Computed values

## rhombohedral Lu3MnFeSb3O14 (space group R-3m, no. 166)
r2SCAN results
remark: not the ground state
formation energy: -2.45 eV per atom

## Sn4ZrSTe9 (space group Cm)
LDA results
remark: doubtful: it includes the strain energy of another functional's geometry
formation energy: -0.30 eV per atom

## HoSeH (space group P-6m2)
PBEsol results
remark: not the ground state
formation energy: -1.41 eV per atom

## FeNi2Ge (space group Fm-3m)
LDA results
formation energy: -0.15 eV per atom
measured: FeNi2Ge (alloy, Pm-3m): formation enthalpy -103.2 kJ/mol (high-temperature direct reaction calorimetry)

## monoclinic Ni8As2P (space group C2/m, no. 12)
r2SCAN+rVV10 results
formation energy: -0.28 eV per atom

## trigonal ordered GaSe0.5S0.5 (space group P-3m1, no. 164)
rev-vdW-DF2 results
formation energy: -0.63 eV per atom

## Li5AgO4 (space group C2/m)
r2SCAN results
formation energy: -1.67 eV per atom

## tetragonal Sr4Sb2Se (space group I4/mmm, no. 139)
PBEsol results
formation energy: -1.15 eV per atom

## trigonal intermetallic Y2Pt3PdSn2 (space group P3m1, no. 156)
rev-vdW-DF2 results
remark: doubtful: it includes the strain energy of another functional's geometry
formation energy: -0.99 eV per atom

## monoclinic AgAl2S3I (space group Cm, no. 8)
LDA results
formation energy: -0.94 eV per atom

## TaCu3 (space group P-6m2)
PBEsol results
formation energy: 0.19 eV per atom

## orthorhombic In5GaP4Sb2 (space group Pmm2, no. 25)
r2SCAN results
formation energy: -0.28 eV per atom

## tetragonal intermetallic TiRuCu (space group I4mm, no. 107)
RPA@r2SCAN results
formation energy: -0.24 eV per atom

## TaMo3Se6Te2 (space group P-6m2)
LDA results
remark: doubtful: it includes the strain energy of another functional's geometry
formation energy: -0.58 eV per atom

## SbAsTe3 (space group P21/m)
PET-OMat-S (machine-learned potential) results
formation energy: -0.04 eV per atom

## orthorhombic intermetallic Nb6Mo5Co (space group Immm, no. 71)
PET-OMat-S (machine-learned potential) results
formation energy: -0.08 eV per atom

## tetragonal ruthenium nickel silicide Ru2NiSi2 (space group I4mm, no. 107)
r2SCAN results
formation energy: -0.45 eV per atom

## monoclinic molybdenum sulfide MoS2 (space group C2/m, no. 12)
SCAN results
remark: doubtful: it includes the strain energy of another functional's geometry
formation energy: -0.78 eV per atom
measured: MoS2 (P63/mmc): formation enthalpy -275.7 kJ/mol (298 K)

## Ta8Ru3Mg (space group P4/mmm)
MACE-MPA-0 (machine-learned potential) results
formation energy: -0.13 eV per atom

## tetragonal PbMn4Se2Te3 (space group I-4m2, no. 119)
PBEsol results
formation energy: -0.02 eV per atom

## trigonal Al5InP2As4 (space group P3m1, no. 156)
PET-OMat-S+D3(BJ) (machine-learned potential) results
formation energy: -0.39 eV per atom

## tetragonal tantalum platinum germanide TaPt6Ge (space group P4/mmm, no. 123)
HSE06 results
formation energy: -0.59 eV per atom

## rhombohedral iron manganese silicide Fe3MnSi4 (space group R3, no. 146)
PBEsol results
formation energy: -0.62 eV per atom

## Sb3AsS3 (space group R-3m)
LDA results
remark: doubtful: it includes the strain energy of another functional's geometry
formation energy: -0.25 eV per atom